Simulation summary

crystal, space group, system, method, remark, result, expt.
TaNb₃W₂Mo₆, "Immm, orthorhombic", -, DFT-r2SCAN, -, lattice parameter a 4.549 Å; unit-cell edge length b 8.995 Å; c 9.611 Å; mass per unit volume 11.85 g/cm³; mean nearest-neighbour distance 2.748 Å; shortest Nb–X distance (X in the first shell) 2.746 Å, -
Cd₄ZnSTeSe₃, "C2, monoclinic", +2.4% strain applied along the [010] axis, DFT-r2SCAN, -, average volume per atom 28 A^3/atom, -
MgMnRhPt, "F-43m, cubic", -, DFT-r2SCAN, -, DOS near EF (about ±0.2 eV) 0.336 states/eV per atom; mean Fermi speed 6.522 10⁵ m/s; degree of spin polarisation around EF 2.28 %; Voigt–Reuss–Hill shear modulus 74.92 GPa; aggregate Young's modulus Y (VRH) 193.3 GPa; elastic constant C11 221.1 GPa, -
CaZnSn, P63/mmc, -, DFT-PBEsol, -, enthalpy of formation -0.5 eV per atom, -
cyclohexaselenium (Se), -, -, rSCAN, -, calculated smallest valence-to-conduction band gap at the same k-point 1.961 eV, Se (P3221): smallest direct gap = 1.95 eV (at an unstated temperature)
WV2SnS8, P2/m, -, r2SCAN+D3(BJ), doubtful, average volume per atom 19 A^3/atom, -
KNaSrCaI6, R3, -, HSEsol, -, calculated VBM–CBM gap 4.9 eV, -
ScSeS, "P-1, triclinic", -, DFT (LDA), -, enthalpy of formation -1.7 eV per atom, -